First-principles data

Q: What does r2SCAN-L give for GaAlB2N4 (space group Pm) (+3% biaxial strain in the (010) plane)?
A: The energy relative to the unstrained structure is 29.50 meV/atom and the average in-plane stress (tensile positive) is 18.28 GPa.

Task: estimate the rVV10 result for Ga2Te3 (space group R-3m) (remark: without LO-TO splitting).
Answer: highest optical phonon frequency at Γ 154 cm-1

Task: estimate the GGA-PBEsol result for Ni2CuSn (space group I4/mmm) (-1% biaxial strain in the (001) plane).
Answer: N(E) within ~0.2 eV of EF 0.520 states/eV per atom, Fermi-surface average of vF 5.395 10⁵ m/s, energy relative to the unstrained structure 0.690 meV/atom and average in-plane stress (tensile positive) -1.446 GPa

Task: estimate the PBEsol+DMFT result for ScHfRu2 (space group Immm).
Answer: largest local d moment surviving at long times in the paramagnet 0.000 Bohr magnetons, maximum short-time (τ = 0) d-shell moment 1.431 Bohr magnetons and quasi-particle mass in units of the bare band mass 1.058

Q: What does rev-vdW-DF2 give for LuZrGe4 (space group Pm) (remark: doubtful: it includes the strain energy of another functional's geometry)?
A: The E_form is -0.63 eV/atom.

Q: What does GGA-PBEsol give for GeHf3O8 (space group P2/m) (remark: doubtful: two programs disagree under PBEsol)?
A: The mean coefficient of linear thermal expansion at room temperature is 2.952 ×10⁻⁶ K⁻¹ and the mode-averaged Grüneisen parameter at room temperature is 0.736.

Q: What does GGA-PBEsol give for Pb3CdTe4 (space group C2/m)?
A: The bulk modulus K is 47 GPa.

Task: estimate the GGA-PBEsol result for NaCrTiS4 (space group Cm) (at 10 GPa).
Answer: maximum atom-resolved spin moment 2.405 Bohr magnetons

Task: estimate the TM result for Cs2TaOBr3Cl2 (space group Fmm2).
Answer: V/N 31.2 A^3/atom

Task: estimate the DFT-LDA result for Mo2Si (space group I4/mcm) (remark: without LO-TO splitting).
Answer: highest optical phonon frequency at Γ 486 cm-1

Q: What does PET-OMAD-S (machine-learned potential) give for TaTi5C3 (space group P31m)?
A: The V/N is 13.0 A^3/atom.

Task: estimate the Stillinger-Weber (force field) result for 4H-ZnS (space group P6_3mc) (+1% uniaxial strain along [0001]).
Answer: energy relative to the unstrained structure 0.385 meV/atom and longitudinal stress in uniaxial tension (+) or compression (−) 0.632 GPa

Q: What does HSE give for MnPbO3 (space group R-3) (remark: doubtful: it relaxed to a cell whose proportions differ from the given one's by over 8%)?
A: The V/N is 17.4 A^3/atom.

Task: estimate the GGA-PBEsol result for BaCaH2O2At2 (space group Cm).
Answer: electron effective mass m* 0.25 m0

Q: What does r²SCAN give for SnGeSi8C2 (space group Cm)?
A: The E_form is 0.40 eV/atom.

Task: estimate the r²SCAN result for Hf2Mo (space group Cmcm).
Answer: V/N 19.7 A^3/atom

Task: estimate the MS2 result for InPO4 (space group I4_1/amd).
Answer: V/N 11.0 A^3/atom
In the lab, InPO4 (Cmcm) shows a volume of 11.75 Å³/atom (diffraction).

Task: estimate the PET-OMat-S (machine-learned potential) result for LiInAs (space group P-3m1).
Answer: elastic modulus C44 22.56 GPa, νH 0.237, polycrystalline longitudinal sound velocity 3.912 km s⁻¹, S-wave velocity of the polycrystalline material 2.296 km s⁻¹ and Debye temperature ΘD from the average sound velocity 264.3 K

Q: What does GGA-PBEsol give for CsInS2 (space group I-4m2)?
A: The total (electronic + ionic) dielectric constant is 10.2.

Task: estimate the Stillinger-Weber (force field) result for GaN (+2.25% shear strain between [1-100] and [11-20]) (remark: without LO-TO splitting).
Answer: highest optical phonon frequency at Γ 867 cm-1
When unstrained GaN (P63mc) is measured, the highest zone-centre phonon is 692 cm⁻¹ (300 K, inelastic x-ray scattering).

Task: estimate the GGA-PBEsol result for LaTlSTe (space group R3m).
Answer: V/N 31.9 A^3/atom

Q: What does HSE give for HfTiOS (space group P6_3mc)?
A: The V/N is 13.0 A^3/atom.

Q: What does GGA-PBEsol give for BaPdTe (space group I4_1md)?
A: The V/N is 28.3 A^3/atom.

Task: estimate the HSE12 result for LaSc3S4 (space group Pm-3m) (-1.5% biaxial strain in the (001) plane).
Answer: V/N 19.3 A^3/atom

Task: estimate the rVV10 result for SnAsSe (space group Pnna).
Answer: V/N 30.2 A^3/atom

Task: estimate the PET-MAD-S 1.6 (machine-learned potential) result for PbZn3S2Se2 (space group Pm) (on the lattice of HgZn3S2Se2) (remark: without LO-TO splitting).
Answer: highest optical phonon frequency at Γ 346 cm-1

Q: What does HSE give for NaIrSe2 (space group P-3m1)?
A: The calculated band gap is 1.80 eV.

Q: What does rVV10 give for Be2F3I (space group Cm)?
A: The calculated band gap is 4.43 eV.

Q: What does r2SCANh give for scheelite SrWO4?
A: The calculated band gap is 5.77 eV.

Q: What does AM05 give for Ta2NbSi (space group Ama2) (remark: doubtful: it includes the strain energy of another functional's geometry)?
A: The E_form is -0.37 eV/atom.

Task: estimate the HSE result for Rb6H4IBr (space group C2/m) (remark: doubtful).
Answer: hole effective mass mh* harmonically averaged over directions 2.667 m0

Q: What does GGA-PBEsol give for Cs2MoOI5 (space group I4mm) (remark: not the ground state)?
A: The V/N is 39.9 A^3/atom.